Al4As3In2N3 (P3m1); DFT-PBEsol; atomic volume 17.7 Å³ per atom
Ca3GdNP2 (Immm); HSEsol; magnetic moment per atom 1.00 Bohr magnetons per atom
C8H2Cl4O4 (C2/m), under 3 GPa pressure; PET-OMat-S+D3(BJ) (machine-learned potential); atomic volume 12.3 Å³ per atom
ThCr2Si2-type Co2NpSi2; OFR2 (remark: not the ground state); magnetic moment per atom 0.75 Bohr magnetons per atom
I5TlZn2 (C2); DFT-r2SCAN; m_e* 0.77 m₀
AgH4C2N3Se2 (P2_1/c), using the AgH4C2N3S2 cell parameters; r2SCAN+D3(BJ); hole conductivity effective mass (directional harmonic mean) 1.050 m₀
C2MnSc2 (C2/m); PET-OMat-S (machine-learned potential); lowest optical-branch frequency at the BZ center (negative for an imaginary mode) 171.4 cm-1
Co2S (Cmcm), under 6 GPa pressure; r2SCAN+D3(BJ); atomic volume 12.6 Å³ per atom
Cl6CuLi3 (R3); DFT-r2SCAN; E_form -1.42 eV/atom
GdHS (P-6m2); DFT-r2SCAN; E_form -1.74 eV/atom
CaPb2S3 (P-3m1); r2SCAN+SOC; E_form -1.18 eV/atom
Ge3Si (P3m1), (0001) biaxial strain, ε = -1.5%; DFT (LDA); E_strained − E_unstrained 6.200 meV atom⁻¹; mean in-plane stress σ_∥ (positive = tensile) -3.212 GPa
CdMg2O4Pb (Pmm2); rev-vdW-DF2; atomic volume 16.6 Å³ per atom
Ca4HgSn2 (R-3m); PET-OMat-S (machine-learned potential); E_form -0.64 eV/atom
FeMg5S6 (C2/m); DFT-r2SCAN; atomic volume 17.2 Å³ per atom
Ag2CuO2Se2Sr2 (I4/mmm); DFT-r2SCAN; mean density of states in a window of roughly ±0.2 eV centred on E_F 0.205 states/eV per atom
dimorphite (As4S3) (Pnma), at 0.5 GPa; r2SCAN+D3(BJ); atomic volume 25.4 Å³ per atom [experiment: As4S3 (Pnma) at ambient pressure: volume = 26.28 Å³/atom (diffraction)]
O6ScTaZr (P-31c); TPSS; hole conductivity effective mass (directional harmonic mean) 1.130 m₀
Nb2Ti (P6_3/mmc); r2SCAN+rVV10; atomic volume 18.4 Å³ per atom
Cd3Mg2S3Se2 (R3m); TPSS (remark: doubtful: it includes the strain energy of another functional's geometry); E_form -0.93 eV/atom
In7Te10 (R32), under 3 GPa pressure; DFT-PBEsol; calculated E_g 0.75 eV
PtSe6SnZr (P3m1); HSE06+D3(BJ); calculated min. direct gap 1.461 eV
Cu2SO3 (P21/c), -1.6% biaxial strain in the (010) plane; DFT-PBEsol; atomic volume 11.0 Å³ per atom
chalcopyrite AgGaSe2 (I-42d), under 4 GPa pressure; PET-OMAD-S (machine-learned potential); atomic volume 22.9 Å³ per atom [experiment: AgGaSe2 (I-42d) at ambient pressure: volume = 24.26 Å³/atom (diffraction)]